Calculations on Ni2GaAl2 (P3m1) with SevenNet-0 (machine-learned potential) yield a V/N of 13.9 Å3/atom.

With r²SCAN+D3(BJ)-ATM, we obtain for niobium(IV) selenide (P6_3/mmc, No. 194) a V/N of 22.6 Å3/atom. When it is measured, the volume is 21.44 Å³/atom (diffraction).

Calculations on intermetallic Ta2WMoAl12 (Pmmm, No. 47) with MACE-MPA-0 (machine-learned potential) yield a V/N of 14.9 Å3/atom.

With PET-MAD-S 1.6 (machine-learned potential), we obtain for W2MoS3O6 (Cmmm) a V/N of 18.1 Å3/atom.